N12 gives Co2 Mo3 Ru10 Ta1 (I4/mmm, No. 139) (at 2.5 GPa) an atomic volume of 13.5 Å³/atom.
r²SCAN predicts that Y2Fe2In (Cmmm) (+0.8% biaxial strain in the (010) plane) has an electronic density of states near the Fermi level (within about 0.2 eV) of 0.797 states/eV per atom, an E(ε) − E(0) of 1.178 meV per atom and a mean in-plane stress (negative in compression) of 1.137 GPa.
MACE-MPA-0 (machine-learned potential) gives Cu5 Ta1 (Cmmm, No. 65) (on the lattice of TaRh5) an incompressibility of 83 GPa.
MACE-MPA-0 (machine-learned potential) predicts that Ag2 Pb1 Se3 (Cmc21, No. 36) (remark: without LO-TO splitting) has a highest optical phonon frequency at Γ of 174 cm⁻¹.
PBEsol+DMFT gives F1 Fe1 O1 (P41212, No. 92) (remark: not the ground state) a long-time d-shell moment in the paramagnet (maximum over sites) of 4.742 μ_B and a largest instantaneous d-shell moment m_inst of 4.766 μ_B.
r2SCAN+D3(BJ) gives Ga7AlTe2Se6 (P3m1) an atomic volume of 25.9 Å³/atom.
PET-MAD-S 1.6 (machine-learned potential) gives Ti3Sn (Pmmn) (+1% uniaxial strain along [001]) an atomic volume of 18.0 Å³/atom.
Experiment gives unstrained ZnV2O6 (C2/m) a smallest direct gap of 2.6 eV (powder, diffuse reflectance). HSE06 gives brannerite-type ZnV2O6 (+3% biaxial strain in the (010) plane) a calculated lowest direct band-gap energy E_dir of 3.821 eV.
HSE06 predicts that Rh1 Ru1 Zr6 (I4/mmm, No. 139) (-2.4% biaxial strain in the (001) plane) has an electronic density of states near the Fermi level (within about 0.2 eV) of 0.648 states/eV per atom, an E(ε) − E(0) of 15.57 meV per atom and a mean in-plane stress (negative in compression) of -5.243 GPa.
LDA gives Ga3 Y1 (Pm-3m, No. 221) an atomic volume of 18.0 Å³/atom.
In experiments on unstrained CaTiO3 (orthorhombic perovskite, Pnma), the smallest direct gap is 3.5 eV (Gamma-Gamma, approximate). evGW@r2SCAN gives tetragonal CaTiO3 perovskite (+1.6% uniaxial strain along [100]) a calculated lowest direct band-gap energy E_dir of 4.935 eV.
PET-MAD-S 1.6 (machine-learned potential) gives Au1 Sr4 Zn3 (Pmm2, No. 25) a G_Hill of 12.93 GPa, a VRH Young's modulus of 33.85 GPa, a ν (Hill average) of 0.309, a polycrystalline longitudinal sound velocity of 3.046 km/s, a transverse elastic wave velocity in the polycrystal of 1.601 km/s and an elastic-constant Debye temperature TD of 170.4 K.
LDA gives Cd1 Li4 N2 (C2/m, No. 12) a hole conductivity effective mass (directional harmonic mean) of 1.165 m₀, a G_Hill of 45.94 GPa, a VRH Young's modulus of 114.4 GPa, a ν (Hill average) of 0.245 and a polycrystalline longitudinal sound velocity of 6.010 km/s.
PBEsol predicts that Co5 Nb1 Ni1 Ti1 (Pmm2, No. 25) (on the lattice of TiNbCo5Al) has an electronic density of states near the Fermi level (within about 0.2 eV) of 1.039 states/eV per atom, a near-EF spin polarization of -48.08 % and a maximum atom-resolved spin moment of 1.057 μ_B.
HSE06 predicts that ordered Hg0.5Zn0.5S0.5Te0.5 (R3m, No. 160) has an atomic volume of 27.3 Å³/atom.
r²SCAN gives Ge2 Pb2 Si1 (Cm, No. 8) (-1% uniaxial strain along [100]) (remark: doubtful: the average over energy may be far from the value at the Fermi level itself, and can even change the other way) an electronic density of states near the Fermi level (within about 0.2 eV) of 0.142 states/eV per atom.
rSCAN gives MgZnTe2O8 (P2) (remark: doubtful) a hole conductivity effective mass (directional harmonic mean) of 4.150 m₀.
HSE06+D3(BJ) predicts that C26H10F4S4 (P21/c, No. 14) (at 1.5 GPa) has a calculated band-gap energy of 2.62 eV.
PET-MAD-S 1.6 (machine-learned potential) gives Cu1 Pd1 S4 V2 (P312, No. 149) a lowest ω_opt(Γ) (< 0 if imaginary) of -47.20 cm⁻¹.
MS-PBEl gives MgCdCo2Ni2In2 (P-4m2) (at 8 GPa) a calculated band-gap energy of 0.00 eV.
r²SCAN predicts that ordered Ge0.5Sn0.5Ti2C2 (I-4, No. 82) (remark: doubtful) has a hole conductivity effective mass (directional harmonic mean) of 0.755 m₀.
SevenNet-0 (machine-learned potential) predicts that Ni1 O3 Zr1 (R-3, No. 148) (remark: without LO-TO splitting) has a highest optical phonon frequency at Γ of 617 cm⁻¹.
EAM (force field) predicts that Ni2 Pd2 Pt3 (I4mm, No. 107) has a stiffness matrix element C44 of 85.08 GPa, a ν (Hill average) of 0.375, a polycrystalline longitudinal sound velocity of 4.298 km/s, a transverse elastic wave velocity in the polycrystal of 1.922 km/s and an elastic-constant Debye temperature TD of 269.9 K.
CHGNet 0.3.0 (machine-learned potential) predicts that Bi2 Ca3 Mn1 O9 (P-3m1, No. 164) (remark: without LO-TO splitting) has a highest optical phonon frequency at Γ of 555 cm⁻¹.
r2SCAN+D3(BJ) predicts that Bi2 Cu2 O2 S1 Se1 (P4mm, No. 99) has an E_form of -0.80 eV atom⁻¹.
r2SCAN+SOC gives Cd2 Pb1 Se1 Te2 (P3m1, No. 156) (at 0.5 GPa) a hole conductivity effective mass (directional harmonic mean) of 0.285 m₀.
r²SCAN gives ScIrFeB2 (I-4m2) a total magnetic moment per atom of 0.46 μ_B/atom.
PBEsol predicts that B2 Ga1 Ir2 (I4/mmm, No. 139) has an electronic density of states near the Fermi level (within about 0.2 eV) of 0.423 states/eV per atom.
HSE06 predicts that Cr1 N3 Ti2 (I4/mmm, No. 139) has a maximum atom-resolved spin moment of 2.629 μ_B.
vdW-DF2 gives LiSbS (P21/m) an E_form of -0.91 eV atom⁻¹.
PET-MAD-S 1.6 (machine-learned potential) gives Ir1 P1 Te1 (P21/c, No. 14) an E_form of -0.59 eV atom⁻¹.
r²SCAN gives ordered Mg0.125Hg0.875O (Cm, No. 8) an atomic volume of 16.3 Å³/atom.